{"formula": "lead mercury telluride (PbHgTe₂)", "sg": "R3m", "case": "+1.2% biaxial strain parallel to (0001)", "xc": "MACE-MPA-0+D3(BJ) (machine-learned potential)", "average volume per atom [Å3/atom]": 37}
{"formula": "rock-salt RbCl", "sg": "Fm-3m", "case": "pressure: 0.5 GPa", "expt.": "RbCl (Fm-3m) at ambient pressure: volume 35.63 Å³/atom (diffraction)", "xc": "MS2", "average volume per atom [Å3/atom]": 35}
{"formula": "TaNbN2", "sg": "Amm2", "case": "-0.5% uniaxial strain along [100]", "xc": "GGA-PBE", "density of electronic states g(E) within roughly 0.4 eV on either side of the Fermi level [states/eV per atom]": 0.188, "strain energy per atom [meV/atom]": 0.547, "axial stress under uniaxial loading (tensile positive) [GPa]": -2.806}
{"formula": "ordered Cd₃P₁.₅As₀.₅", "sg": "R-3m", "xc": "GGA-PBEsol", "remark": "doubtful", "density of electronic states g(E) within roughly 0.2 eV on either side of the Fermi level [states/eV per atom]": 0.146}
{"formula": "Li2NiAlO4", "sg": "C2/m", "case": "+3% biaxial strain in the (001) plane", "xc": "GGA-PBE", "density of electronic states g(E) within roughly 0.2 eV on either side of the Fermi level [states/eV per atom]": 0.177, "degree of spin polarisation around E_F [%]": 99.98, "highest spin magnetic moment among all atomic sites [μB]": 0.757}
{"formula": "Zr2N2O", "sg": "P21/m", "case": "-3% biaxial strain in the (001) plane", "xc": "GGA-PBE", "average volume per atom [Å3/atom]": 13}
{"formula": "PtAu intermetallic", "sg": "Pm-3m", "xc": "r²SCAN", "bulk modulus B_0 [GPa]": 204}
{"formula": "ordered SnSe₀.₅S₀.₅", "sg": "Pmc2₁", "xc": "LDA", "remark": "doubtful: it includes the strain energy of another functional's geometry", "formation energy per atom [eV/atom]": -0.5}